{"compound": "monoclinic LiSbZr2O6", "space_group": "C2/m", "method": "MACE-MPA-0 (machine-learned potential)", "remark": "without LO-TO splitting", "highest-frequency Γ mode without LO–TO splitting [cm-1]": 754}
{"compound": "cubic MgLiBi intermetallic", "space_group": "F-43m", "method": "PBE", "remark": "doubtful; without LO-TO splitting", "highest-frequency Γ mode without LO–TO splitting [cm-1]": 342}
{"compound": "trigonal ZnPbSeTe", "space_group": "P3m1", "method": "PBEsol", "remark": "without LO-TO splitting", "highest-frequency Γ mode without LO–TO splitting [cm-1]": 194}
{"compound": "orthorhombic Mg2SeTe", "space_group": "Pmn21", "method": "PBEsol", "remark": "without LO-TO splitting", "highest-frequency Γ mode without LO–TO splitting [cm-1]": 293}
{"compound": "Ga4SbAs3", "space_group": "P-43m", "system": "on the lattice of In4SbAs3", "method": "BLYP", "remark": "doubtful; without LO-TO splitting", "highest-frequency Γ mode without LO–TO splitting [cm-1]": 168}
{"compound": "indium monophosphide", "system": "+2.4% shear strain between [110] and [001]", "method": "r2SCAN", "remark": "without LO-TO splitting", "highest-frequency Γ mode without LO–TO splitting [cm-1]": 298, "experimental value": "unstrained InP (zinc blende, F-43m): highest zone-centre phonon = 302 cm⁻¹ (confocal micro-Raman)"}
{"compound": "rhombohedral AgNaF2 (silver sodium fluoride)", "space_group": "R-3m", "method": "PBE+D3", "remark": "doubtful; without LO-TO splitting", "highest-frequency Γ mode without LO–TO splitting [cm-1]": 353}
{"compound": "tetragonal GaAl2 intermetallic", "space_group": "I4/mmm", "system": "at 7.5 GPa", "method": "PET-OMAD-S (machine-learned potential)", "remark": "without LO-TO splitting", "highest-frequency Γ mode without LO–TO splitting [cm-1]": 327}